Simulation summary

r2SCAN+U run on Fe2 In1 O4 [C2/m, No. 12] finished: E_f = -1.67 eV/atom
r2SCAN+rVV10 run on Ge0.896Sn0.104Se [Pnma], random alloy finished: E_f = -0.24 eV/atom
r2SCAN+rVV10 run on CdSn0.633Si0.367P2 [I-42d, No. 122], substitutionally disordered alloy finished: E_f = -0.20 eV/atom
r²SCAN run on Si1.889Te1.111N4 [P63/m, No. 176], substitutionally disordered alloy (remark: The cell didn't keep the structure that is given, since its atoms moved up to 1.8 Å from their sites, so its values are those of a distorted form) finished: E_f = -0.25 eV/atom
r²SCAN run on B1 Ca2 Ir2 [Immm, No. 71] finished: E_f = -0.50 eV/atom
r²SCAN run on beta-FeP4 [C2/c] finished: E_f = -0.35 eV/atom
r²SCAN run on Ca2 Cu1 Ni3 Si2 [P3m1, No. 156] finished: E_f = -0.50 eV/atom
r2SCAN+rVV10 run on beta-Pb3(PO4)2 [R-3m] finished: E_f = -2.10 eV/atom [lab value: Pb3(PO4)2 (C2/c): formation enthalpy -2594 kJ/mol (298.15 K)]
r2SCAN+rVV10 run on Ba6 Br3 Sb1 Te2 [C2/m, No. 12] finished: E_f = -1.95 eV/atom
r²SCAN run on Zr0.733Ti0.267N [Fm-3m, No. 225], substitutionally disordered alloy finished: E_f = -1.89 eV/atom
r²SCAN run on orthorhombic perovskite bismuth indate [Pna21, No. 33] finished: E_f = -1.54 eV/atom
r2SCAN+rVV10 run on Mg2 Sb2 Sr1 [P-3m1, No. 164] finished: E_f = -0.93 eV/atom
r²SCAN run on Gd0.5Dy1.5O3 [Ia-3], random alloy finished: E_f = -3.86 eV/atom
r²SCAN run on ScSe0.733As0.267 [Fm-3m, No. 225], substitutionally disordered alloy finished: E_f = -1.78 eV/atom
r²SCAN run on barium yttrium oxide (BaY2O4) [Pnma, No. 62] finished: E_f = -3.58 eV/atom
r2SCAN+rVV10 run on Cu2PtF6 [C2/c] finished: E_f = -1.57 eV/atom
r²SCAN run on Mg0.933Pt0.067S [Fm-3m, No. 225], substitutionally disordered alloy finished: E_f = -1.54 eV/atom
r²SCAN run on lutetium gallium garnet (Lu3Ga5O12) [Ia-3d, No. 230] finished: E_f = -2.79 eV/atom
r2SCAN+rVV10 run on molybdenum trioxide (MoO3) [Cmcm, No. 63] finished: E_f = -2.05 eV/atom [lab value: MoO3 (orthorhombic, Pnma): formation enthalpy -745 kJ/mol (298 K)]
r²SCAN run on SrZr0.5Sn0.5O3 [Pnma, No. 62], substitutionally disordered alloy finished: E_f = -3.04 eV/atom
r2SCAN+rVV10 run on Ag1 Bi2 Br8 Rb1 [P-1, No. 2] finished: E_f = -0.91 eV/atom
r2SCAN+rVV10 run on V1.875Mn0.125O5 [Pmmn], random alloy finished: E_f = -2.42 eV/atom
r²SCAN run on CuAlS0.75Se1.25 [I-42d, No. 122], substitutionally disordered alloy finished: E_f = -0.83 eV/atom
r²SCAN run on V3Si0.25Sb0.75 [Pm-3n, No. 223], substitutionally disordered alloy finished: E_f = -0.33 eV/atom
r²SCAN run on 8H-silicon carbide finished: E_f = -0.30 eV/atom [lab value: SiC (phase not stated): formation enthalpy -15.2 kcal/mol]
r2SCAN+rVV10 run on Fe1 La1 P1 [P4/nmm, No. 129] finished: E_f = -0.89 eV/atom
r²SCAN run on SmMnSi2 [Cmcm] finished: E_f = -0.66 eV/atom
r²SCAN run on LaSc0.5Pd0.5O3 [Pnma], random alloy finished: E_f = -2.99 eV/atom
r2SCAN+rVV10 run on C10H8CdCl2N2 [Pban, No. 50] finished: E_f = -0.19 eV/atom
r²SCAN run on pyrochlore yttrium dititanate [Fd-3m, No. 227] finished: E_f = -3.65 eV/atom [lab value: formation enthalpy -3870 kJ/mol (powder, 298.15 K, oxide melt solution calorimetry)]
r²SCAN run on As7 Bi1 Ga8 [F-43m, No. 216] finished: E_f = -0.36 eV/atom
r²SCAN run on Lu1.3Bi0.7Sn2O7 [Fd-3m, No. 227], substitutionally disordered alloy finished: E_f = -2.38 eV/atom